{"compound": "MgHg3S2Te2", "space_group": "#38", "system": "on the lattice of CdHg3S2Te2", "method": "LAK", "remark": "doubtful: the gap is so narrow that the bands may be crossed or inverted", "theoretical Eg [eV]": 0.13}
{"compound": "lanthanum fluorosulfide (LaSF)", "space_group": "#187", "experiment": "LaSF (P4/nmm): band gap = 2.71 eV (powder, diffuse reflectance)", "method": "DFT-PBEsol", "theoretical Eg [eV]": 1.45}
{"compound": "Ga7AlTe8", "space_group": "#156", "method": "HSE06+D3(BJ)", "theoretical Eg [eV]": 0.67}
{"compound": "Ba2Ca2P2O", "space_group": "I4/mmm", "method": "DFT-r2SCAN", "theoretical Eg [eV]": 0.84}
{"compound": "In4GaP4Bi", "space_group": "Imm2", "method": "DFT-HSE06", "theoretical Eg [eV]": 0.00}
{"compound": "Al5Ge3", "space_group": "#1", "method": "DFT-PBEsol", "theoretical Eg [eV]": 0.00}
{"compound": "ScAl2Si", "space_group": "#63", "method": "DFT-HSE06", "theoretical Eg [eV]": 0.00}
{"compound": "Ta2CuAl3", "space_group": "R-3m", "method": "rVV10", "theoretical Eg [eV]": 0.00}
{"compound": "niobium tetrafluoride (NbF4)", "space_group": "#139", "system": "+1% uniaxial strain along [100]", "method": "DFT-HSE06", "theoretical Eg [eV]": 0.00}
{"compound": "K4TlF5", "space_group": "#79", "method": "DFT-r2SCAN", "remark": "doubtful: the cell's symmetry or starting geometry may have kept it from a lower structure", "theoretical Eg [eV]": 4.85}
{"compound": "MgMoSe4", "space_group": "#13", "method": "HSEsol", "theoretical Eg [eV]": 0.00}
{"compound": "In2SnBi2", "space_group": "#12", "method": "mBEEF", "theoretical Eg [eV]": 0.00}
{"compound": "NbCo2B2", "space_group": "#69", "method": "DFT-HSE06", "theoretical Eg [eV]": 0.00}
{"compound": "Zr3Mg", "space_group": "#47", "method": "HISS", "theoretical Eg [eV]": 0.00}
{"compound": "Cd6S5Se", "space_group": "#12", "method": "DFT-r2SCAN", "theoretical Eg [eV]": 0.51}
{"compound": "SnPtS2Se2", "space_group": "#5", "method": "DFT-PBEsol", "theoretical Eg [eV]": 0.00}
{"compound": "C54 titanium disilicide", "system": "+0.8% biaxial strain in the (100) plane", "experiment": "unstrained TiSi2 (Fddd): band gap = 0 eV (a metal, no gap)", "method": "r2SCAN+rVV10", "theoretical Eg [eV]": 0.00}
{"compound": "Cs2CaI4", "space_group": "I4/mmm", "system": "-0.8% biaxial strain in the (001) plane", "method": "DFT-PBEsol", "theoretical Eg [eV]": 3.58}
{"compound": "Mo3Al5", "space_group": "#65", "system": "on the lattice of Ta3Al5", "method": "BEEF-vdW", "theoretical Eg [eV]": 0.00}
{"compound": "Lu2GeMoO8", "space_group": "#82", "system": "on the lattice of La2GeMoO8", "method": "HSE03+SOC", "theoretical Eg [eV]": 3.39}
{"compound": "ZnPSe2S", "space_group": "#2", "method": "DFT (LDA)", "theoretical Eg [eV]": 1.26}
{"compound": "LaAuSi", "space_group": "Pmmm", "system": "on the lattice of LaZnSi", "method": "DFT-PBEsol", "theoretical Eg [eV]": 0.00}
{"compound": "ScInAl2N4", "space_group": "#166", "system": "-3.6% biaxial strain in the (0001) plane", "method": "DFT-HSE06", "theoretical Eg [eV]": 2.32}
{"compound": "AlBN2", "space_group": "#26", "system": "-3.6% biaxial strain in the (100) plane, other dimensions held", "method": "DFT (LDA)", "theoretical Eg [eV]": 4.59}